hexagonal diamond elemental silicon (No. 194) by PET-OMat-S (machine-learned potential) -> stiffness matrix element C44 54.62 GPa, polycrystalline Poisson's ratio ν (Hill average) 0.220, polycrystalline longitudinal sound velocity 8.791 km/s, speed of sound (shear waves, polycrystal) 5.268 km/s, θD from elastic constants 634.8 K [experiment: Si (Fd-3m): Poisson's ratio = 0.23 (substrate, approximate), transverse speed of sound = 5.4 km/s, Debye temperature = 645 K (compiled low-temperature limit); Si (cubic, Fd-3m): longitudinal speed of sound = 9 km/s]